* orthorhombic SmNiO₃ (Pnma): PBE+U lattice constant a 5.577 Å, lattice constant b 7.637 Å, lattice constant c 5.334 Å; vs lab value: a = 5.437, b = 7.567, c = 5.328 Å (diffraction, on the paper's own axes)
* trigonal ScGe₂SbTe₅ (P3m1): rev-vdW-DF2 lattice constant a 4.215 Å, lattice constant c 17.06 Å, density 6.010 g/cm³, mean distance to the nearest neighbour 2.932 Å, shortest distance from Te to its first shell of neighbours 2.887 Å, longest distance from Te to its first shell of neighbours 3.260 Å
* Mn2AsBr (P3m1), at 1 GPa: HSE06 largest spin moment on one atom 4.109 μB
* tetragonal BaNiSnTe₄ (I4̄), +1.5% biaxial strain in the (001) plane: PBE volume 33 Å³ per atom